First-principles data

Ca2Sb2O7 (P3_121, trigonal)
functional: hybrid DFT (HSE06)
formation energy: -2.2 eV per atom

LiZn4AlSi6S6 (Cmc2_1, orthorhombic)
functional: r2SCAN+rVV10
formation energy: -0.7 eV per atom

nickel platinum phosphide NiPt2P6 (Pbca, orthorhombic)
functional: DFT (r2SCAN)
formation energy: -0.6 eV per atom

wollastonite (CaSiO3) (P-1)
functional: DFT (r2SCAN)
formation energy: -3.3 eV per atom
experiment: formation enthalpy -1635 kJ/mol (298 K, Kubaschewski's thermochemical tables)

CaMo2SiO4(PO4)2 (C2/c, monoclinic)
functional: rev-vdW-DF2
formation energy: -2.4 eV per atom

nickel titanium oxide NiTi7O16 (P-4m2, tetragonal)
functional: DFT (r2SCAN)
formation energy: -3.0 eV per atom

cadmium beryllium telluride CdBe4Te5 (I-4m2, tetragonal)
functional: DFT (r2SCAN)
formation energy: -0.4 eV per atom

chalcopyrite CuBSe2 (I-42d)
functional: DFT (r2SCAN)
formation energy: -0.2 eV per atom

Ca12Ga8Al3Si12AsN36 (P1, triclinic)
functional: DFT (r2SCAN)
formation energy: -1.2 eV per atom

Zr3As (P42/n), no spin
functional: DFT (r2SCAN)
formation energy: -0.8 eV per atom

zirconium manganese germanide Zr2Mn3Ge (P6_3/mmc, hexagonal)
functional: DFT (r2SCAN)
formation energy: -0.4 eV per atom

radium cadmium arsenide RaCd2As2 (Pnma, orthorhombic)
functional: r2SCAN+rVV10
formation energy: -0.7 eV per atom

SrHf2(CN2)5 (Pmmm)
functional: DFT (r2SCAN)
formation energy: -0.7 eV per atom

CsNaMnAs2O6 (P2_1, monoclinic)
functional: r2SCAN+U
formation energy: -1.8 eV per atom

Na3OF (Pnma, orthorhombic)
functional: DFT (r2SCAN)
formation energy: -1.9 eV per atom

calcium scandium oxide Ca3Sc4O9 (C2/m, monoclinic)
functional: DFT (r2SCAN)
formation energy: -3.6 eV per atom